First-principles data

1. rock-salt LiH(110) surface, 9.9 Å film: LDA theoretical smallest direct gap 2.564 eV
2. ZnO, (110) film, about 9 Å thick, with Mg for the outermost Zn: HSEsol theoretical smallest direct gap 2.328 eV
3. Ca2 F6 Sr1(100) surface in I4/mmm, 5.9 Å film: HSE06@PBE theoretical smallest direct gap 7.272 eV
4. rutile MgF$_{2}$ in P4$_{2}$/mnm: PBE0 theoretical smallest direct gap 10.15 eV [expt.: band gap = 12.2 eV]
5. chalcopyrite ZnSiAs$_{2}$(110) surface, 5.9 Å film: HSE03 theoretical smallest direct gap 0.432 eV [expt.: bulk ZnSiAs2 (chalcopyrite, I-42d): smallest direct gap = 2.13 eV (300 K, A transition, pseudodirect material)]
6. α-SnO in P4/nmm, sheet, 1 layer: LDA theoretical smallest direct gap 3.173 eV [expt.: bulk SnO (P4/nmm): smallest direct gap = 2.27 eV]
7. Cd2V2O7 in C2/m: r²SCAN theoretical smallest direct gap 3.029 eV
8. S3 Se1 Sn2 in P2$_{1}$/m, ultrathin sheet, 2 layers: HSE06@PBE theoretical smallest direct gap 1.785 eV
9. AuAsP2Se7 in C2, sheet, 2 layers: HSE theoretical smallest direct gap 0.635 eV
10. β-cristobalite SiO$_{2}$(110) surface in I$\bar{4}$2d, 7.1 Å film: PBE0@PBE theoretical smallest direct gap 6.257 eV [expt.: bulk SiO2 (P42/mnm): optical gap = 8.75 eV (single crystal, 290 K, optical absorption threshold)]
11. Cl1 Cs1, (110) surface slab, about 14 Å thick, with I for the outermost Cl: PBE0+D3(BJ)-ATM theoretical smallest direct gap 5.054 eV
12. Ga1 In3 Te4(100) surface in I$\bar{4}$2m, 8.2 Å film: r²SCAN theoretical smallest direct gap 0.690 eV
13. Mo2 Se7 Te1 W2 in Pm, ultrathin sheet, 1 layer: LDA theoretical smallest direct gap 1.471 eV
14. Ge1 S1 Sn1 Te1 in R3m: GLLB-SC theoretical smallest direct gap 0.372 eV
15. Bi1 Br1 Cd1 S2(100) surface in C2/m, 6.6 Å film: r²SCAN theoretical smallest direct gap 1.142 eV
16. scheelite-type HfGeO$_{4}$: HSE06@PBE theoretical smallest direct gap 6.318 eV